Simulation summary

Within SevenNet-0 (machine-learned potential), a (11-20)-oriented surface of MgZnO2 (space group R3m) (4.9 Å slab) is found to have a surface energy of 1.15 J/m2.
Within DFT (PBE), Zn_{Al} in In2AlAsSb2 (space group P3m1) (site fraction 1/4) is found to have a density of states within about 0.4 eV of the Fermi level of 0.154 states/eV per atom.
BaPbAlTaO6 (space group F-43m) was studied in MACE-MPA-0 (machine-learned potential), where its bulk modulus equals 163 GPa.
Within rev-vdW-DF2, a (100)-oriented surface of Y2Pd2Pb (space group P4/mbm) (7.7 Å slab) (remark: doubtful: it includes the strain energy of another functional's geometry) is found to have a surface energy of 1.35 J/m2.
Within DFT-LDA, a freestanding sheet of ZnGeS3 is found to have a density of states within about 0.4 eV of the Fermi level of 0.257 states/eV per atom.
Cd2SSe (space group R-3m) was studied in PW91, where its density of states within about 0.4 eV of the Fermi level equals 0.119 states/eV per atom.
Within r2SCAN meta-GGA, CrNbC2 (space group P-6m2) is found to have a density of states within about 0.2 eV of the Fermi level of 0.551 states/eV per atom and a mean Fermi velocity of 3.176 10⁵ m/s.
Within PET-OMat-S (machine-learned potential), a (11-20)-oriented surface of InAl4Sb5 (space group R3m) (4.4 Å slab) is found to have a surface energy of 0.41 J/m2.
Within DFT (PBEsol), BaSrCuWO6 (space group I-4) is found to have a largest spin moment on one atom of 0.488 μB.
Cd3Zn3S4Se2 (space group P3m1) was studied in SevenNet-0 (machine-learned potential), where its bulk modulus equals 56 GPa.
Within PBE+D3, a sheet of CuSnO2 (space group P4mm) (2 layers) (remark: doubtful) is found to have a density of states within about 0.2 eV of the Fermi level of 0.329 states/eV per atom.
Within DFT (PBEsol), a (100)-oriented surface of Cs2PdI6 (space group I4/mmm) (9.2 Å slab) (remark: doubtful: it includes the strain energy of another functional's geometry) is found to have a surface energy of 0.13 J/m2.
Within vdW-DF, a (100)-oriented surface of monoclinic GaAlO3 (17.7 Å slab) is found to have an electron affinity of 3.93 eV.
A freestanding sheet of TiS3 (space group P2_1/m) (1 layer thick) was studied in optB88-vdW, where its calculated band gap equals 0.37 eV. Experiment gives bulk TiS3 (P21/m) a band gap of 0.9 eV (77 K, photocurrent spectroscopy).
Within DFT (PBE), Al2AsBi (space group P3m1) is found to have a lattice constant a of 4.281 Å and a lattice constant c of 7.073 Å.
Within r2SCAN meta-GGA, a (110)-oriented surface of PtNiCuAl3 (space group P4mm) (4.2 Å slab) is found to have a density of states within about 0.2 eV of the Fermi level of 0.497 states/eV per atom.